According to r2SCAN meta-GGA, Sc3InB2N6 in C2 (remark: doubtful) has a hole mass (harmonic mean over directions) of 1.601 m_e.
At the DFT-LDA level, P1 Pb1 S3 in #14 shows a hole mass (harmonic mean over directions) of 0.934 m_e.
At the DFT (PBE) level, Hf1 O6 Sn1 Sr2 in #87 ([110] axis strained uniaxially by -2%) (remark: doubtful) shows a hole mass (harmonic mean over directions) of 2.019 m_e.
According to LAK, cassiterite (SnO2) has a hole mass (harmonic mean over directions) of 1.504 m_e.
At the DFT (PBE) level, Mg1 O6 Sr2 W1 in #124 (remark: doubtful) shows a hole mass (harmonic mean over directions) of 1.698 m_e.
At the DFT (PBE) level, Ba1 Ca1 O6 Ti2 in #123 (4 GPa) (remark: doubtful) shows a hole mass (harmonic mean over directions) of 1.213 m_e.
At the r2SCAN meta-GGA level, La1 Lu1 O3 in #12 ([100] axis strained uniaxially by -1%) shows a hole mass (harmonic mean over directions) of 2.286 m_e, an energy relative to the unstrained cell of 0.553 meV/atom and a uniaxial stress, positive in tension of -0.989 GPa.
At the DFT (PBE) level, Al3 O9 Sc2 Y1 in #65 shows a hole mass (harmonic mean over directions) of 0.725 m_e.
At the DFT (PBE) level, Ag2 Nb1 O6 Ta1 in #146 (+1.5% (0001) biaxial strain) (remark: doubtful) shows a hole mass (harmonic mean over directions) of 3.163 m_e.
According to DFT (PBE), LaSnAlTiO6 in F-43m (-1% uniaxial strain along [111]) (remark: doubtful: the cell's symmetry or starting geometry may have kept it from a lower structure) has a hole mass (harmonic mean over directions) of 0.877 m_e, an energy relative to the unstrained cell of 1.087 meV/atom and a uniaxial stress, positive in tension of -2.866 GPa.
According to vdW-DF2, O2 Si1 in #180 (shear strain of +2.4% between the [0001] and [11-20] directions) (remark: doubtful) has a hole mass (harmonic mean over directions) of 2.401 m_e.
According to MS2, Al1 Nb1 O4 in #115 (remark: doubtful) has a hole mass (harmonic mean over directions) of 1.046 m_e.
According to r2SCAN meta-GGA, Cd2 Pb1 Se1 Te2 in #44 has a hole mass (harmonic mean over directions) of 0.688 m_e.
According to DFT (PBE), nitratine (NaNO3) ((11-20)-plane biaxial strain: +1.5%, cell clamped out of plane) (remark: doubtful) has a hole mass (harmonic mean over directions) of 7.284 m_e.
At the WC level, cubic BaTiO3 in Pm-3m (+4.5% uniaxial strain along [001]) (remark: doubtful) shows a hole mass (harmonic mean over directions) of 1.217 m_e.
At the DFT (PBEsol) level, Al1 Au1 F12 Pt2 in #2 shows a hole mass (harmonic mean over directions) of 2.921 m_e.
At the DFT (PBE) level, orthorhombic CrVO4 in #63 ([001] axis strained uniaxially by -1.5%) (remark: doubtful) shows a hole mass (harmonic mean over directions) of 1.868 m_e.
According to DFT (PBE), Mg1 O3 Si1 in #12 (+1.5% (001) biaxial strain) has a hole mass (harmonic mean over directions) of 2.734 m_e.
At the r2SCAN meta-GGA level, O6 Pb1 Sb2 in #166 (remark: doubtful) shows a hole mass (harmonic mean over directions) of 5.132 m_e.
According to DFT (PBE), HfMoO5 in Pmn21 (+1.2% uniaxial strain along [010]) (remark: doubtful) has a hole mass (harmonic mean over directions) of 1.667 m_e.
According to r2SCAN meta-GGA, SnSiO4 in I-4 (remark: doubtful) has a hole mass (harmonic mean over directions) of 4.828 m_e.
According to LAK, tungstenite (WS2) in #194 ([11-20] axis strained uniaxially by -0.75%) has a hole mass (harmonic mean over directions) of 0.650 m_e. When WS2 (single layer, P63/mmc) is measured, the hole mass is 0.4 m_e (monolayer, film, 110 K, ARPES).
At the DFT (PBEsol) level, Ga4 N5 Y1 in #166 (remark: doubtful) shows a hole mass (harmonic mean over directions) of 0.930 m_e.
According to SCAN, Bi1 Li2 Nb1 O6 in #148 has a hole mass (harmonic mean over directions) of 2.119 m_e.
At the r2SCAN meta-GGA level, Al2 O6 Y1 Yb1 in #164 (shear strain of +2.4% between the [1-100] and [0001] directions) (remark: 4f levels left out) shows a hole mass (harmonic mean over directions) of 1.181 m_e.
At the DFT (PBE) level, Ag4AlVO6 in F222 (remark: doubtful: the gap is so narrow that the bands may be inverted) shows a hole mass (harmonic mean over directions) of 1.606 m_e.
According to DFT-LDA, Ge2 Sc2 Te5 in #164 ([1-100] axis strained uniaxially by +2%) has a hole mass (harmonic mean over directions) of 0.655 m_e, an energy relative to the unstrained cell of 2.533 meV/atom and a uniaxial stress, positive in tension of 1.489 GPa.
According to DFT (PBEsol), Ag2 Bi1 O3 in #7 (remark: doubtful: it relaxed to a cell whose proportions differ from the given one's by over 8%) has a hole mass (harmonic mean over directions) of 1.301 m_e.
At the DFT (PBEsol) level, Mg1 Pb2 S1 Se2 in #71 shows a hole mass (harmonic mean over directions) of 0.234 m_e.
According to DFT (PBEsol), cubic In2Ge2O7 (2 GPa) has a hole mass (harmonic mean over directions) of 1.808 m_e.
At the DFT-LDA level, Cd3MnTe4 in Pmm2 (+3% biaxial strain in the (001) plane) shows a hole mass (harmonic mean over directions) of 0.233 m_e and a largest spin moment on one atom of 4.354 μB.
At the r2SCAN+rVV10 level, ZnSnO2 in P4mm (remark: doubtful) shows a hole mass (harmonic mean over directions) of 1.012 m_e.